DFT results

DD-r2SCANH run on skippenite (Bi2Se2Te) in R-3m, Re_Bi defect, 1 in every 14 substituted (remark: doubtful) finished: computed widest gap near the Fermi level = 0.478 eV, computed gap between filled and empty levels = 0.478 eV; vs expt.: undoped Bi2Se2Te (alloy, R-3m): band gap 0.25 eV (ARPES at 10-80 K)
DFT-PBEsol run on Hf2GeSb in R3m, Pb_Sb defect, 1 in every 13 substituted finished: density of states within about 0.4 eV of the Fermi level = 0.546 states/eV per atom
hybrid DFT (HSE06) run on In5Sn2(001) surface in C2/m, 14.7 Å thick (remark: doubtful: it includes the strain energy of another functional's geometry) finished: surface energy = 0.4 J/m2
SCAN+rVV10 run on Nb5Te4 in I4/m, Mn_Nb defect (7-fold site), 1 in every 15 substituted (remark: doubtful: it includes the strain energy of another functional's geometry) finished: substitution energy = 0.6 eV
r2SCAN+rVV10 run on YIn3N4 in Pm-3m finished: density of states within about 0.4 eV of the Fermi level = 0.129 states/eV per atom
HISS run on TaRh2 in I41/amd finished: computed band gap = 0.0 eV
DFT (r2SCAN) run on Cd8ZrTi3O16 in P2 finished: onset of strong absorption (10 per μm) = 3.308 eV, reflectance at 589 nm = 16.09 %, refractive index at 589 nm = 2.340, extinction coefficient at 589 nm = 0.000, refractive index at 193 nm = 1.986, extinction coefficient at 193 nm = 0.976
hybrid DFT (HSE06) run on La4Pt3Au in Pmm2, neutral Pt_La defect (next to 7 Pt), 32 atoms per supercell finished: density of states within about 0.4 eV of the Fermi level = 0.589 states/eV per atom